Computed values

When TaPt (P4/nmm) (-3% biaxial strain in the (100) plane) is calculated with r2SCAN+D3(BJ), the volume per atom is 16 Å³/atom.
We ran r2SCAN on HfTaAsP (P63mc) and found that its volume per atom is 18 Å³/atom.
We ran PBEsol on HfNbMo2 (Pm) and found that its volume per atom is 17 Å³/atom.
We ran HSE06 on MgHgSn2P4 (I-4) and found that its volume per atom is 25 Å³/atom.
We ran PBEsol on CsInW2O8 (P-3m1) (ε_biax = -1% in the (10-10) plane) and found that its volume per atom is 20 Å³/atom.
When FrAlO2 (Fd-3m) is calculated with PET-MAD-S 1.6+D3(BJ) (machine-learned potential), the volume per atom is 17 Å³/atom.
When pyrite-type platinum diarsenide is calculated with SevenNet-l3i5 (machine-learned potential), the volume per atom is 19 Å³/atom. Experiment gives it a volume of 17.70 Å³/atom (diffraction).
We ran PET-OMAD-S+D3(BJ) (machine-learned potential) on Bi2Sb2S3Se3 (R3m) and found that its volume per atom is 24 Å³/atom.
When BaCa2SeO6 (R-3) (+1% biaxial strain in the (0001) plane) is calculated with HSE06, the volume per atom is 14 Å³/atom.
When Ga3AlP3As (Pmm2) is calculated with PBEsol, the volume per atom is 21 Å³/atom.
We ran r2SCAN on TaPd (P4/mmm) and found that its volume per atom is 16 Å³/atom.
We ran PBEsol on Cs2Pd3Se4 (Fmmm) and found that its volume per atom is 28 Å³/atom.